Computed values

formula & symmetry & system & observed & theory & remark & result \\
\hline
AgCuGeS₂Te & Cm & biaxial ε_∥ = -1.5%, (010) plane & - & DFT-r2SCAN & - & lowest zone-center optical phonon frequency (negative if imaginary) 39.84 1/cm \\
AgAl₃Cu₂O₆ & C2/m & - & - & DFT-r2SCAN & doubtful: two programs disagree under PBEsol & hole conductivity effective mass (directional harmonic mean) 3.981 m₀ \\
NaSbTe₂Zr₂ & R3̄m & - & - & DFT-HSE06 & - & theoretical E_g 0.00 eV \\
IrLiO₆Rb₂ & Fm3̄m & - & - & vdW-DF-cx & - & heat of formation -1.30 eV/atom \\
O₄PtRu & Cmmm & - & - & DFT-HSE06 & - & theoretical E_g 0.00 eV \\
MgPb₂SSe₂ & P3̄m1 & - & - & MS2 & - & electron effective mass 0.27 m₀ \\
cubic Cs2NaAlF6 & Fm-3m & +1% biaxial strain in the (001) plane & unstrained Cs2NaAlF6 (R-3m): volume 16.46 Å³/atom (diffraction) & DFT-HSE06 & - & V/N 16.4 Å3/atom \\
HfPdCuSn & F-43m & - & - & PET-MAD-S 1.6 (machine-learned potential) & - & lowest zone-center optical phonon frequency (negative if imaginary) 112.7 1/cm \\
Ba₂F₂HgTe₂ & P4̄m2 & - & - & DFT-PBEsol & - & electron effective mass 0.24 m₀ \\
FrNa3I4 & Cmmm & - & - & r2SCAN+D3(BJ)-ATM & doubtful & hole conductivity effective mass (directional harmonic mean) 1.008 m₀ \\
C49-titanium disilicide & - & biaxial ε_∥ = +1%, (100) plane & - & DFT-r2SCAN & - & maximum first-shell bond length around titanium 2.813 Å; out-of-plane strain normal to (100) -0.572 % \\
Al₃CoTi₂ & R3̄m & - & - & DFT-HSE06 & - & incompressibility 146 GPa \\
beryllium peroxide & Pa3̄ & biaxial ε_∥ = +2%, (001) plane & - & HSE06+BSE & - & electron–hole binding energy of the lowest direct excitonic state 1.922 eV; refractive index at λ = 589 nm from the Bethe–Salpeter equation 1.907 \\
SeSiTh & I4/mmm & strained +4.5% in shear between [110] and [001] & - & DFT-PBEsol & without LO-TO splitting & top zone-centre optical mode 308 1/cm \\
LaMg₂Zn₂ & I4/mmm & (110) biaxial strain, ε_∥ = -3%, ε_⊥ = 0 & - & vdW-DF2 & doubtful: the differences between the cells may be largely numerical noise or rounding & lowest zone-center optical phonon frequency (negative if imaginary) 91.45 1/cm \\
potassium hexafluoroplatinate & Fm3̄m & - & K2PtF6 (P-3m1): volume 14.81 Å³/atom (diffraction) & DFT-PBEsol & - & V/N 15.8 Å3/atom \\
Pb₄SnTe₅ & I4/mmm & - & - & DFT-r2SCAN & - & hole conductivity effective mass (directional harmonic mean) 0.133 m₀ \\
MgMn₃Se₂Te₂ & P3m1 & under 8 GPa pressure & - & DFT-PBEsol & - & V/N 20.9 Å3/atom \\
Ni3Sb & P63/mmc & - & - & DFT-r2SCAN & - & density 9.844 g cm⁻³; average nearest-neighbor distance 2.564 Å; length of lattice vector a 5.231 Å; lattice parameter c 4.240 Å; mean separation ⟨d⟩ between antimony and its 12 closest neighbors 2.621 Å \\
B₂BaRh₃ & P6/mmm & (0001) biaxial strain, ε_∥ = +2%, ε_⊥ = 0 & - & DFT-PBEsol & - & average DOS within approximately ±0.2 eV of the Fermi level 0.294 states/eV per atom; E_strain 14.85 meV atom⁻¹; average in-plane stress (tensile positive) 8.297 GPa \\
Ge₂N₂O & I4/mmm & - & Ge2N2O (Cmc21): volume 13.68 Å³/atom (diffraction) & SevenNet-l3i5 (machine-learned potential) & - & V/N 13.6 Å3/atom \\
InMg₂N & R3̄m & - & - & DFT (LDA) & doubtful: it includes the strain energy of another functional's geometry & heat of formation -0.64 eV/atom \\
CrB-type scandium monosilicide & - & uniaxially strained by -1% along [010] & - & WC & - & average DOS within approximately ±0.2 eV of the Fermi level 0.533 states/eV per atom; average Fermi velocity 4.206 10⁵ m/s \\
PbS₄Sr₃ & P4/mmm & constrained to the BaSr₃S₄ lattice & - & SevenNet-l3i5 (machine-learned potential) & - & lowest zone-center optical phonon frequency (negative if imaginary) -64.71 1/cm \\